First-principles data

compound & space group & system & expt. & functional & remark & enthalpy of formation [eV atom⁻¹] \\
\hline
Pb2HfZrO6 & P4/mmm & - & - & optB88-vdW & doubtful: it includes the strain energy of another functional's geometry & -2.80 \\
NbTaO₅ & Pm, #6 & - & - & PBE & - & -2.77 \\
MoHfN & P3m1, #156 & - & - & SevenNet-l3i5 (machine-learned potential) & - & -0.69 \\
Al₆P₅As & Pmm2, #25 & - & - & LDA & - & -0.61 \\
LuYSc₂O₆ & P3m1, #156 & - & - & SevenNet-l3i5 (machine-learned potential) & - & -3.47 \\
magnesium aluminate & Imma, #74 & - & MgAl2O4 (Fd-3m): formation enthalpy = -2299 kJ/mol (298 K, NIST-JANAF thermochemical tables) & SCAN & doubtful: it includes the strain energy of another functional's geometry & -3.33 \\
CaBaF₄ & R3̄m, #166 & - & - & PBEsol & - & -3.86 \\
InBN₂ & R32, #155 & - & - & LAK & doubtful: it includes the strain energy of another functional's geometry & -0.24 \\
W₃VCs₂O₁₂ & Cm, #8 & - & - & PBE+U & - & -2.36 \\
HgCdSTe & P3m1, #156 & - & - & PBE & - & -0.31 \\
kagome iron monostannide & - & - & - & PBE & not the ground state & -0.01 \\
gallium(II) sulfide & Fm3̄m, #225 & - & GaS (P63/mmc): formation enthalpy = -46.4 kcal/mol (298 K, combustion calorimetry) & PBE+D3(BJ) & - & -0.56 \\
Al₁₀Ni₃PtRh & Pm, #6 & - & - & MACE-MPA-0 (machine-learned potential) & - & -0.52 \\
WNbS₂Se₂ & P6̄m2, #187 & - & - & LDA & doubtful: it includes the strain energy of another functional's geometry & -0.95 \\
AgAuSn8 & C222 & - & - & r²SCAN & - & 0.09 \\
GeSi₃O₈ & C2/m, #12 & - & - & PBE & - & -2.33 \\
Sr4Nb2O9 & P-3m1 & - & - & SCAN & doubtful: it includes the strain energy of another functional's geometry & -3.20 \\
orthorhombic cesium lead bromide & - & - & - & r²SCAN & doubtful: it includes the strain energy of another functional's geometry & -1.61 \\
InScN₂ & Cmmm, #65 & - & - & SCAN & doubtful: it includes the strain energy of another functional's geometry & -1.02 \\
RuFe3C4 & R3 & - & - & PBEsol & - & 0.52 \\
NaRbO & P4/nmm, #129 & - & - & LDA & - & -1.06 \\
HfSn2S5Se & P3m1 & - & - & PBE+D3(BJ) & - & -0.88 \\
BiSbTe₂ & P3m1, #156 & - & - & PBEsol+D3(BJ) & - & -0.16 \\
Mo₂SSe₃ & P3m1, #156 & - & - & rev-vdW-DF2 & - & -0.75 \\
Sn₂Cu₃Ag₃ & Pm, #6 & - & - & LDA & - & 0.06 \\
GaYSe₂H₂ & Pmm2, #25 & - & - & PBE & doubtful: it includes the strain energy of another functional's geometry & -0.46 \\
Ni4Hg3Sn3 & P2/m & - & - & PBE & - & -0.01 \\
NiCrPO5 & C2/c & - & - & PBE+U & - & -2.30 \\
MoY₂GdB₇ & Cmcm, #63 & - & - & PBE+U & - & -0.57 \\
Ge₂BiGa₃Se₈ & C222, #21 & - & - & LDA & - & -0.25 \\
CoMnB₂ & I4̄m2, #119 & - & - & AM05 & doubtful: it includes the strain energy of another functional's geometry & -0.51 \\
ZrHf₂CN₂ & C2, #5 & C2 site ordering & - & PBE & - & -1.56 \\